Computed values

crystal & space group & system & expt. & theory & remark & result \\
\hline
orthorhombic La$_2$LiO$_3$H & Immm, No. 71 & - & - & MS-PBEl & - & electron effective mass 0.66 electron masses \\
CsCl-type ZnYb & - & - & - & DFT (r2SCAN) & doubtful: the average over energy may be far from the value at the Fermi level itself, and can even change the other way & density of states within about 0.2 eV of the Fermi level 1.494 states/eV per atom \\
Hg3PbS2Se2 & Cmm2 & - & - & TM & - & onset of strong absorption (10 per μm) 1.616 eV; reflectance at 589 nm 35.54 %; refractive index at 589 nm 3.489; extinction coefficient at 589 nm 1.225; refractive index at 193 nm 1.728; extinction coefficient at 193 nm 1.767 \\
orthorhombic SnLa & Cmcm, No. 63 & shear strain of +4.5% between the [100] and [010] directions & - & DFT (PBEsol) & - & density of states within about 0.2 eV of the Fermi level 0.846 states/eV per atom; mean Fermi velocity 3.198 10⁵ m/s; energy relative to the unstrained cell 5.103 meV/atom; shear stress 1.170 GPa \\
hexagonal Ru$_3$Ge & P6$_3$/mmc, No. 194 & using the Fe$_3$Ge cell parameters & - & hybrid DFT (HSE06) & - & computed band gap 0.00 eV \\
NiMoH6 & R-3m & - & - & DFT (PBEsol) & - & density of states within about 0.2 eV of the Fermi level 0.331 states/eV per atom; shear modulus (Hill average) 50.37 GPa; Young's modulus (Hill average) 137.1 GPa; Poisson's ratio (Hill average) 0.361; longitudinal speed of sound in a polycrystal 6.232 km/s; transverse speed of sound in a polycrystal 2.905 km/s \\
orthorhombic Al$_4$RhNi & Cmmm, No. 65 & - & - & DFT (PBEsol) & - & volume 13.6 Å³ per atom \\
tetragonal Ni$_9$Co$_2$Mn & P4/mmm, No. 123 & - & - & hybrid DFT (HSE06) & - & magnetic moment 1.26 μB per atom \\
monoclinic NiCu$_3$Ru$_2$W$_2$ & Cm, No. 8 & - & - & DFT (r2SCAN) & - & density 13.07 g/cm³; mean distance to the nearest neighbour 2.549 Å; lattice constant a 7.239 Å; lattice constant b 7.944 Å; lattice constant c 7.236 Å; β of the conventional cell 90.02 ° \\
trigonal Zn$_2$Rh$_3$Sb & P-3m1, No. 164 & -2.4% [11-20] uniaxial strain, lateral dimensions fixed & - & DFT (LDA) & doubtful & energy relative to the unstrained cell 7.965 meV/atom \\
tetragonal Ag$_4$Au$_4$Ge & I4/mmm, No. 139 & - & - & DFT (r2SCAN) & - & volume 17.4 Å³ per atom \\
trigonal AlGaCu$_2$O$_4$ & P-3m1, No. 164 & - & - & LDA+U & - & electron effective mass 0.50 electron masses \\
rhombohedral PbSrCl$_6$ & R-3m, No. 166 & using the SrPtCl$_6$ cell parameters & - & DFT (LDA) & doubtful & hole mass (harmonic mean over directions) 0.583 m_e \\
Al6AsP5 & Cm & +1% uniaxial strain along [001] & - & DFT (PBEsol) & - & computed band gap 1.36 eV \\
wolframite InTaO4 & P2/c & +2.25% shear strain between [100] and [010] & - & HSE06@PBE & - & computed band gap 5.45 eV \\
CaNiN & P4/mmm & +1.6% uniaxial strain along [001] & - & DFT (PBEsol) & - & computed band gap 0.00 eV \\
cubic SnTiCa$_2$O$_6$ & Fm-3m, No. 225 & - & - & DFT (PBEsol) & - & volume 12.2 Å³ per atom \\
monoclinic VHf$_2$S$_4$Te$_2$ & Cm, No. 8 & - & - & DFT (LDA) & - & computed band gap 0.00 eV \\
ilmenite-type calcium metastannate & - & shear strain of +1.5% between the [1-100] and [11-20] directions & - & DFT (PBEsol) & - & onset of strong absorption (10 per μm) 4.045 eV; reflectance at 589 nm 12.27 %; refractive index at 589 nm 2.078; extinction coefficient at 589 nm 0.000; refractive index at 193 nm 2.428; extinction coefficient at 193 nm 0.536 \\
monoclinic Al$_5$P$_2$As$_2$Sb & C2, No. 5 & - & - & DFT (LDA) & doubtful: it includes the strain energy of another functional's geometry & formation energy -0.45 eV per atom \\
NaBi2TaO6 & R3 & R3 order with 46% unlike pairs & - & DFT (r2SCAN) & - & formation energy -2.03 eV per atom \\
Hf2TiRu & P4/mmm & - & - & DFT (PBEsol) & - & computed band gap 0.00 eV \\
triclinic C$_4$H$_5$N$_3$O$_2$ & P1, No. 1 & ε_[010] = -1%, uniaxial & - & DD-r2SCANH & - & computed smallest direct gap 5.010 eV \\
V3WCo2Ge3 & Amm2 & - & - & hybrid DFT (HSE06) & - & formation energy -0.12 eV per atom \\
LaCoInGaBi & P1 & - & - & hybrid DFT (HSE06) & - & density of states within about 0.4 eV of the Fermi level 0.261 states/eV per atom \\
Cd4SeSPo2 & Ama2 & - & - & DFT (r2SCAN) & - & energy relative to the I-4 order 11.70 meV/atom \\
LiNbO3-type MgTiO3 & R3c & -1% biaxial strain in the (0001) plane & unstrained MgTiO3 (R-3): volume = 10.25 Å³/atom (diffraction) & DFT (r2SCAN) & - & volume 10.1 Å³ per atom \\
CrFe5Pd2 & I4/mmm & - & - & DFT (r2SCAN) & doubtful: the cells may be in different spin or electronic states, so their differences needn't come from the stated change & formation energy 0.12 eV per atom \\
GeH2Br2 & C2/m & on the lattice of GeH2Cl2 & - & r2SCANh+SOC & - & computed band gap 3.24 eV \\
cubic In$_4$Fe & Im-3m, No. 229 & - & - & PET-OMat-S (machine-learned potential) & - & bulk modulus 66 GPa \\
Mg2Hg3Zn2Te7 & R3m & -2.25% biaxial strain in the (10-10) plane, other dimensions held & - & hybrid DFT (HSE06) & - & computed band gap 1.03 eV \\
Sn2Ge5Te7 & R-3m & -2% uniaxial strain along [0001] & - & DFT (PBEsol) & - & computed band gap 0.00 eV \\